{"compound": "Sn2GaAlBa2H2", "space_group": "No. 156", "method": "PBEsol", "formation energy [eV per atom]": -0.56}
{"compound": "Bi2Zn3S2Cl8", "space_group": "No. 12", "method": "rev-vdW-DF2", "formation energy [eV per atom]": -1.01}
{"compound": "C4H5N3O2", "space_group": "No. 1", "system": "at 1 GPa", "method": "HSE12", "theoretical band gap [eV]": 3.40}
{"compound": "PtCo2Nb", "space_group": "No. 225", "method": "WC", "magnetic moment [μB per atom]": 0.25}
{"compound": "AlZnBa2", "space_group": "No. 44", "system": "-1.5% biaxial strain in the (100) plane", "method": "HSE06", "mean in-plane stress, positive in tension [GPa]": -0.929}
{"compound": "C9H3Br2NO2S", "space_group": "C2/c", "method": "rVV10", "bulk modulus [GPa]": 14}
{"compound": "Y4NO3", "space_group": "No. 221", "method": "PBEsol", "remark": "without LO-TO splitting", "highest zone-center phonon [cm⁻¹]": 424}
{"compound": "MoTi4Si3", "space_group": "No. 65", "method": "r²SCAN", "volume [Å³ per atom]": 14.8}
{"compound": "C10H8N6", "space_group": "P21", "system": "at 1.5 GPa", "method": "rVV10", "electron effective mass [electron masses]": 5.64}
{"compound": "NbGe2", "space_group": "No. 139", "method": "r²SCAN+D3(BJ)-ATM+SOC", "density of states within about 0.2 eV of the Fermi level [states/eV per atom]": 0.289, "mean Fermi velocity [10⁵ m/s]": 7.381}
{"compound": "Ni2Se3", "space_group": "R-3", "system": "-1.5% biaxial strain in the (0001) plane, other dimensions held", "method": "optB86b-vdW", "density of states within about 0.2 eV of the Fermi level [states/eV per atom]": 0.604}
{"compound": "YLaRb2Te4", "space_group": "No. 10", "method": "PBEsol", "hole mass (harmonic mean over directions) [m_e]": 0.398, "shear modulus (Hill average) [GPa]": 16.18, "Young's modulus (Hill average) [GPa]": 40.76, "Poisson's ratio (Hill average)": 0.260, "longitudinal speed of sound in a polycrystal [km/s]": 3.161}
{"compound": "GaZnMn2", "space_group": "No. 139", "method": "PBEsol", "magnetic moment [μB per atom]": 0.00}
{"compound": "Cd5MgS4Te2", "space_group": "No. 156", "method": "PBEsol", "remark": "without LO-TO splitting", "highest zone-center phonon [cm⁻¹]": 367}
{"compound": "Ti2ZrC", "space_group": "No. 65", "method": "PET-OMat-S (machine-learned potential)", "bulk modulus [GPa]": 117}
{"compound": "Al3GaP2Sb2", "space_group": "No. 8", "system": "+2% biaxial strain in the (001) plane", "method": "DD-r²SCANH", "theoretical smallest direct gap [eV]": 1.063}
{"compound": "Co4Mn3Ge", "space_group": "No. 69", "method": "r²SCAN", "remark": "doubtful", "spin polarisation near the Fermi level [%]": 50.30}
{"compound": "LiNa2SbS4", "space_group": "No. 82", "system": "on the lattice of Na2LiSbSe4", "method": "r²SCANh", "theoretical band gap [eV]": 3.16}
{"compound": "SnPt2S2Se4", "space_group": "P3m1", "system": "-0.75% uniaxial strain along [0001]", "method": "HSE06+D3(BJ)", "volume [Å³ per atom]": 20.0}
{"compound": "ZnMg3O4", "space_group": "No. 65", "method": "r²SCAN+rVV10", "formation energy [eV per atom]": -2.67}
{"compound": "Na2La2SbCl5", "space_group": "I4/mmm", "system": "at 1 GPa", "method": "r²SCAN+D3(BJ)", "lattice constant a [Å]": 6.062, "lattice constant c [Å]": 17.55, "density [g/cm³]": 3.208, "mean distance to the nearest neighbour [Å]": 2.860}
{"compound": "AlRu2Nb", "space_group": "No. 221", "method": "PBEsol", "density of states within about 0.4 eV of the Fermi level [states/eV per atom]": 0.339, "shear modulus (Hill average) [GPa]": 112.2, "Young's modulus (Hill average) [GPa]": 290.9, "energy relative to the Fm-3m order [meV/atom]": 61.23, "Poisson's ratio (Hill average)": 0.296, "longitudinal speed of sound in a polycrystal [km/s]": 6.454}
{"compound": "Cu5Ge", "space_group": "No. 12", "system": "-3.6% biaxial strain in the (100) plane", "method": "MACE-MPA-0 (machine-learned potential)", "volume [Å³ per atom]": 12.1}
{"compound": "PbWO4", "space_group": "No. 198", "lab value": "PbWO4 (I41/a): formation enthalpy -1121 kJ/mol (298 K, Kubaschewski's thermochemical tables)", "method": "PBEsol", "formation energy [eV per atom]": -1.90}